Simulation summary

Calculations on niobium tungsten molybdenum silicide (NbW₂MoSi₈) in P2/m ((010) biaxial strain, ε = +0.75%) with DFT (LDA) yield a cell volume per atom of 13.6 Å^3/atom. Calculations on SnSi5C6 in P3m1 (-1.5% uniaxial strain along [11-20]) with DFT-PBE yield a CBM effective mass of 0.43 m₀. Calculations on YBiO2Te in I4mm with MACE-MPA-0 (machine-learned potential) yield an enthalpy of formation of -2.03 eV per atom. With TPSS, we obtain for copper bismuth sulfide (CuBiS₂) in R3̄m (lattice fixed to that of CuBiSe₂) a calculated band gap of 0.37 eV. Measurements on unstrained CuBiS2 (Pnma) find a band gap of 1.65 eV (approximate value). With DFT-PBEsol, we obtain for half-Heusler MnNiSb (uniaxial [001] strain of +2.4%, laterally clamped) a nearest-neighbor distance averaged over all atoms of 2.539 Å, a shortest Mn–neighbor distance in the first coordination shell of 2.539 Å and a distance from manganese to the furthest atom in its first coordination sphere of 2.539 Å. With PET-OMAD-S (machine-learned potential), we obtain for rock-salt SnS in Fm-3m a modulus of rigidity (Hill average) of 25.06 GPa, a polycrystalline Young's modulus (Hill) of 66.22 GPa, an elastic tensor component C11 of 149.5 GPa, an elastic tensor component C12 of 17.88 GPa, an elastic tensor component C44 of 11.36 GPa and a Hill-averaged Poisson ratio of 0.321. In experiments on SnS (Pnma), the shear modulus is 23.1 GPa (at room temperature, from the speeds of sound, on a sintered polycrystal), the Young's modulus is 39.6 GPa (ultrasonic pulse echo) and the Poisson's ratio is 0.251 (polycrystal, 97% dense, ultrasonic longitudinal and transverse speeds). With DFT-r2SCAN, we obtain for Ba₂CdGeO₅ in Pmm2 (under 12 GPa pressure) a cell volume per atom of 15.0 Å^3/atom. Calculations on ordered In₀.₅Ga₀.₁₂₅Al₀.₃₇₅N in Cm with DFT-PBE yield a directionally averaged hole effective mass (harmonic mean) of 0.388 m₀. Calculations on 24R-CSi (under 4 GPa pressure) with DFT-PBE yield a CBM effective mass of 0.46 m₀. Measurements on CSi (α, wurtzite, P63mc) at ambient pressure find an electron mass of 0.6 m_e. With GFN1-xTB (tight binding), we obtain for CGe₂Si₇ in R3m a density of electronic states g(E) within roughly 0.2 eV on either side of the Fermi level of 0.070 states/eV per atom. Calculations on Ti6SeS5 in P-6m2 (+0.75% biaxial strain in the (0001) plane) with PET-OMat-S (machine-learned potential) yield an energy relative to the unstrained structure of 0.915 meV/atom and an average in-plane normal stress (+ tensile, − compressive) of 1.240 GPa. With DFT-PBE, we obtain for AgClInP in P3m1 ((101̄0) biaxial strain, ε = +3%) a lowest zone-center optical phonon frequency (negative if imaginary) of 17.29 cm-1. Calculations on AlB₃Ga₂N₆ in P3m1 with rev-vdW-DF2 yield a density of electronic states g(E) within roughly 0.4 eV on either side of the Fermi level of 0.285 states/eV per atom. Calculations on ordered CaHf₀.₅Zr₀.₅O₃ in I4/m (lattice fixed to that of Sr₂HfZrO₆) with revTPSS yield a calculated E_g^dir of 4.016 eV. With r2SCAN+SOC, we obtain for LaIrSi3 in I4mm (-1% biaxial strain in the (001) plane) a calculated band gap of 0.00 eV. When unstrained LaIrSi3 (I4mm) is measured, the band gap is 0 eV (a metal, no gap). Calculations on thortveitite-type In2Ge2O7 in C2/m (+1.2% biaxial strain in the (010) plane) with DFT-PBE yield a distance from germanium to the furthest atom in its first coordination sphere of 1.784 Å and an ε_zz (z normal to the (010) plane) of -1.453 %. Calculations on lithium oxide (Li₂O) in Pn3̄m with DFT-r2SCAN (remark: without LO-TO splitting) yield a highest optical phonon frequency at Γ of 751 cm-1. In experiments on Li2O (antifluorite, Fm-3m), the highest zone-centre phonon is 520 cm⁻¹ (powder, Raman spectroscopy). With DFT (LDA), we obtain for intermetallic Cu₅NiSn₂ in Pmm2 (+0.8% uniaxial strain parallel to [010]) a calculated band gap of 0.00 eV. With MACE-MPA-0 (machine-learned potential), we obtain for CaHfO₆PbTi in I4̄ a cell volume per atom of 12.8 Å^3/atom. With DFT-r2SCAN, we obtain for cubic BaO₃Zr in Pm3̄m an enthalpy of formation of -3.60 eV per atom. In experiments on it, the formation enthalpy is -1779.5 kJ/mol (298 K). With DFT (LDA), we obtain for intermetallic PtNi₂ in Cmmm a ρ of 14.71 g/cc, a nearest-neighbor distance averaged over all atoms of 2.508 Å, a lattice parameter a of 3.630 Å, a length of lattice vector b of 10.91 Å and a lattice constant c of 3.560 Å. With PET-OMAD-S+D3(BJ) (machine-learned potential), we obtain for rock-salt ClLi an enthalpy of formation of -1.99 eV per atom. As measured, it has a formation enthalpy of -408.6 kJ/mol (298 K). Calculations on zirconium silver germanide (Zr₃Ag₄Ge₂) in P6̄2m with rVV10 yield a density of electronic states g(E) within roughly 0.2 eV on either side of the Fermi level of 0.453 states/eV per atom. With EAM (force field), we obtain for CsCl-type MoTa (under +1.8% shear between [001] and [110]) an energy relative to the unstrained structure of 1.674 meV/atom and a shearing stress (τ) of 1.784 GPa. Calculations on ordered Mg₀.₅Hg₀.₅Se in P3m1 with DFT-PBEsol (remark: without LO-TO splitting) yield a highest optical phonon frequency at Γ of 270 cm-1. With PET-OMat-S (machine-learned potential), we obtain for TiC in P63/mmc (-1% biaxial strain in the (10-10) plane) an energy relative to the unstrained structure of 2.572 meV/atom and an average in-plane normal stress (+ tensile, − compressive) of -3.289 GPa. Calculations on ordered In₀.₅Al₀.₅BN₂ in P3m1 with MACE-MPA-0 (machine-learned potential) yield an enthalpy of formation of -0.44 eV per atom. Calculations on La2ScAlO6 in P4/mmm with DFT-r2SCAN yield a CBM effective mass of 0.60 m₀. With HSE06@PBE, we obtain for ZrHfO4 in P-4m2 (-1% biaxial strain in the (001) plane) a calculated band gap of 6.36 eV. With PET-MAD-S 1.6 (machine-learned potential), we obtain for GePbSn₂ in Pmm2 an enthalpy of formation of 0.11 eV per atom. With PET-OMAD-S (machine-learned potential), we obtain for In₄NP₃ in P4̄3m a cell volume per atom of 22.6 Å^3/atom. With MACE-MPA-0 (machine-learned potential), we obtain for rock-salt InSb in Fm3̄m an incompressibility of 46 GPa. When InSb (F-43m) is measured, the bulk modulus is 48.1 GPa (single crystal, 0 K, ultrasonic pulses).